- mu-Nb₆Co₇ (space group R3̄m): MS2 calculated band gap 0.0 eV
- strontium lead ruthenium oxide (SrPbRu₂O₆) (space group Imm2): LDA calculated band gap 0.0 eV
- intermetallic SrMg₂Al (space group P4/mmm), using the SrMg₂Tl cell parameters: GGA-PBEsol calculated band gap 0.0 eV
- Sn₂GeSiO₈ (space group Pm), under biaxial strain of +1.5% in the (001) plane, other dimensions fixed: GGA-PBEsol calculated band gap 0.8 eV
- YAlTaNbO₈ (space group P2), +2% [010] uniaxial strain, lateral dimensions fixed: r²SCAN calculated band gap 3.8 eV
- hafnium zirconium oxide (HfZr₃O₈) (space group I4̄2m), +1.5% [110] uniaxial strain, lateral dimensions fixed: GGA-PBEsol calculated band gap 4.0 eV
- CaFeOS (space group Cmc2₁), P = 8 GPa: GGA-PBE calculated band gap 0.0 eV [experiment: CaFeOS (polar hexagonal layered, CaZnOS type, P63mc) at ambient pressure: band gap = 1.43 eV (powder, diffuse reflectance UV-visible spectroscopy)]
- zirconium titanium tungsten silicide (ZrTiWSi₆) (space group P2), (001)-plane biaxial strain: -1.5%: r²SCAN calculated band gap 0.0 eV
- Rb₂Sn₂H₅Br (space group P4/mmm), P = 1 GPa: r2SCAN+rVV10 calculated band gap 0.0 eV
- TiO₂ (anatase), P = 12 GPa: GW (G₀W₀@PBE) calculated band gap 3.5 eV [experiment: TiO2 (anatase, I41/amd) at ambient pressure: band gap = 3.2 eV]
- zirconium titanium oxide (ZrTiO₄) (space group Cmmm), -1.5% [001] uniaxial strain: GGA-PBE calculated band gap 2.1 eV [experiment: unstrained ZrTiO4 (alloy, Pbcn): band gap = 3.65 eV (diffuse reflectance at room temperature)]
- intermetallic RuCo₂Ni (space group P4/mmm): LDA calculated band gap 0.0 eV
- Pb₂STe (space group R3̄m): SCAN calculated band gap 0.8 eV
- magnesium cadmium zinc sulfide (MgCd₂ZnS₄) (space group P3m1), (0001)-plane biaxial strain: +1%: GGA-PBEsol calculated band gap 1.5 eV
- intermetallic Ta₃Nb₃Pb₂ (space group Pmm2): GGA-PBE calculated band gap 0.0 eV
- Ga₅AlP₂As₄ (space group R3), P = 6 GPa: HSE06@PBE calculated band gap 1.9 eV
- Ge₃Si₃N₈ (space group C2): HSE06@PBE calculated band gap 4.5 eV
- tantalum niobium nitride (TaNbN₂) (space group P6̄m2), using the TaVN₂ cell parameters: GGA-PBEsol calculated band gap 0.0 eV
- HfSnS4, sheet: HSE03 calculated band gap 1.0 eV
- Ge₂CO₆ (space group C222): HSE06@PBE calculated band gap 5.5 eV
- tungsten molybdenum telluride (WMo₃Te₈) (space group Imm2), +1.2% [010] uniaxial strain: rev-vdW-DF2 calculated band gap 0.8 eV
- Ge2STe (space group Cm), +2.4% uniaxial strain along [100]: GGA-PBEsol calculated band gap 0.4 eV
- lithium bismuth niobium oxide (Li₂BiNbO₆) (space group Fm3̄m), using the Li₂TaNbO₆ cell parameters: WC calculated band gap 1.4 eV
- intermetallic ReRh (space group P4/mmm): LDA calculated band gap 0.0 eV